{"formula": "tetragonal GeTe4Zn2", "sg": "I-4, no. 82", "xc": "HSEsol", "magnetic moment [μ_B/atom]": 0.00}
{"formula": "orthorhombic MnO4Pd3", "sg": "Cmmm, no. 65", "xc": "HSE", "volume [Å3/atom]": 12.6}
{"formula": "LiLa2SbO6", "sg": "P21/c", "xc": "r2SCANh", "calculated lowest direct bandgap [eV]": 6.25, "calculated band-gap energy (incl. SOC) [eV]": 5.97, "density ρ [g/cc]": 6.53, "energy relative to the most stable decomposition products [meV/atom]": -13}
{"formula": "orthorhombic Cs2NiSb2", "sg": "Ibam, no. 72", "xc": "HSE", "calculated bandgap [eV]": 0.00}
{"formula": "hexagonal FeMn2Se3", "sg": "P63/mcm, no. 193", "xc": "r2SCAN linear response", "Weiss constant θ from linear-response Jij [K]": -769}
{"formula": "rhombohedral BaCl6Zr", "sg": "R-3, no. 148", "xc": "HSE", "calculated lowest direct bandgap [eV]": 5.02}
{"formula": "tetragonal AlGaMn2Ni4", "sg": "P4/mmm, no. 123", "xc": "r²SCAN", "density ρ [g/cc]": 7.65, "energy relative to the most stable decomposition products [meV/atom]": 0, "cohesive energy of the solid [eV per atom]": 4.39, "density of states at the Fermi level [per eV per atom]": 0.36}
{"formula": "orthorhombic K2MnTe2", "sg": "Ibam, no. 72", "xc": "r2SCAN+rVV10", "highest magnetic moment on any atom [Bohr magnetons]": 4.28, "saturation magnetisation μ_0M_s [T]": 0.00, "E(lowest non-FM order) − E(FM) [meV per magnetic atom]": -132}
{"formula": "tetragonal AgCd4GdPd4", "sg": "P4/m, no. 83", "xc": "r²SCAN", "density ρ [g/cc]": 10.41, "energy relative to the most stable decomposition products [meV/atom]": 22, "cohesive energy of the solid [eV per atom]": 3.22, "density of states at the Fermi level [per eV per atom]": 0.39}
{"formula": "hexagonal K3S2Se", "sg": "P-62m, no. 189", "xc": "r²SCAN", "electronic part of the relative permittivity (εel)": 3.16}
{"formula": "kalsilite AlKO4Si", "sg": "P31c, no. 159", "xc": "GGA-PBE", "volume [Å3/atom]": 15.0, "measured": "volume 14.32 Å³/atom (diffraction)"}
{"formula": "CsAg3S2", "sg": "P-3m1", "xc": "r2SCAN+rVV10", "density ρ [g/cc]": 4.98, "energy relative to the most stable decomposition products [meV/atom]": 21, "cohesive energy of the solid [eV per atom]": 3.23}
{"formula": "triclinic AgF7Mg2", "sg": "P-1, no. 2", "xc": "HSE", "calculated bandgap [eV]": 3.50}
{"formula": "trigonal FLiMo2S4", "sg": "P-3m1, no. 164", "xc": "r2SCAN+rVV10", "ΔEf [eV per atom]": -1.51}
{"formula": "tetragonal Gd2O2Te", "sg": "I4/mmm, no. 139", "xc": "r²SCAN", "calculated lowest direct bandgap [eV]": 2.42}
{"formula": "α-NaFeO2-type SrHfN2", "sg": "R-3m", "xc": "r²SCAN", "volume [Å3/atom]": 14.3}